We ran r²SCAN on As₅In₇Sb₃Ti [Cm, monoclinic] (far configuration) and found that its lattice constant a is 12.42 Å, its b-axis lattice constant is 8.866 Å, its lattice constant c is 18.72 Å and its minimum Ti–Ti separation is 6.081 Å.
When Sn replacing Bi in a sheet of BiSiTe₃ (25% Sn substitution) is calculated with r²SCAN, the theoretical width of the largest electronic gap close to E_F is 1.115 eV and the theoretical ε(lowest unoccupied) − ε(highest occupied) is 0.000 eV.
When the (112̄0) surface plane of BeSe₂TeZn₂ [P3m1, trigonal] (8.0 Å thick film) is calculated with HSE, the theoretical bandgap is 3.0 eV.
When the (010) surface plane of Bi₂SeTe₂ [P2₁/m, monoclinic] (8.7 Å thick film) is calculated with HISS (remark: doubtful: it includes the strain energy of another functional's geometry), the γ_surf is 0.2 J/m2.
We ran rigid-ion Morse (force field) on O₆SnSr₂Ti [Fm3̄m, cubic] and found that its highest phonon frequency at q = 0 for the cell used in the calculation is 872.6 cm⁻¹.
When CoPt₄ [I4/m, tetragonal] is calculated with MEAM (force field), the c44 is 97.85 GPa, the ν_H is 0.373, the longitudinal wave speed c_L in a polycrystal is 4.332 km s⁻¹, the shear sound speed (polycrystalline) is 1.948 km s⁻¹ and the Debye characteristic temperature from elastic data is 268.4 K.
When the (101) surface plane of Ir₂Rh [P4/mmm, tetragonal] (10.5 Å thick film) is calculated with rev-vdW-DF2, the workfunction is 5.2 eV.
When Al₃La₂MgPt₂ [Cm, monoclinic] is calculated with r²SCAN, the shortest interatomic distance d_min is 2.531 Å.
When a neutral Si vacancy (5-fold site) in AlCa₂Rh₄Si₃ [P4̄m2, tetragonal] (40-atom supercell, elemental reference states) is calculated with HSE (remark: doubtful: it includes the strain energy of another functional's geometry), the formation enthalpy is 3.3 eV.
When HgNa₂Se₄Sn [I4̄, tetragonal] is calculated with PET-OMAD-S (machine-learned potential), the c44 is 10.70 GPa, the ν_H is 0.396, the longitudinal wave speed c_L in a polycrystal is 2.583 km s⁻¹, the shear sound speed (polycrystalline) is 1.072 km s⁻¹ and the Debye characteristic temperature from elastic data is 115.7 K.
When the (100) surface plane of AgCa₂Pd₂ [Immm, orthorhombic] (6.7 Å thick film) is calculated with HSE, the workfunction is 3.4 eV.
We ran DFT-LDA on the (001) surface of TiSiGe [P2/c] (8.4 Å film) and found that its theoretical bandgap is 0.0 eV.
When a neutral Sn vacancy (next to 2 Si and 2 Sn) in GeSi₄Sn₃ [Cmm2, orthorhombic] (32 atoms/cell) is calculated with mBEEF, the density of states within about 0.4 eV of the Fermi energy is 0.207 states/eV per atom.
When the (101̄0) surface plane of IrRu₂Sc₃ [P3̄m1, trigonal] (11.7 Å thick film) is calculated with HSE, the theoretical bandgap is 0.0 eV.
When Se substituting for P in Zn2PN3 [Cmc21] (1 in 6) is calculated with GW (G0W0@HSE06), the theoretical width of the largest electronic gap close to E_F is 2.050 eV and the theoretical ε(lowest unoccupied) − ε(highest occupied) is 2.050 eV. Measurements on undoped Zn2PN3 (Cmc21) find a band gap of 4.2 eV (powder, N K-edge X-ray emission and absorption spectroscopy).
When EuRbS₂ [R3̄m, rhombohedral] is calculated with GGA-PBEsol, the magnetic moment per atom is 1.5 μ_B/atom.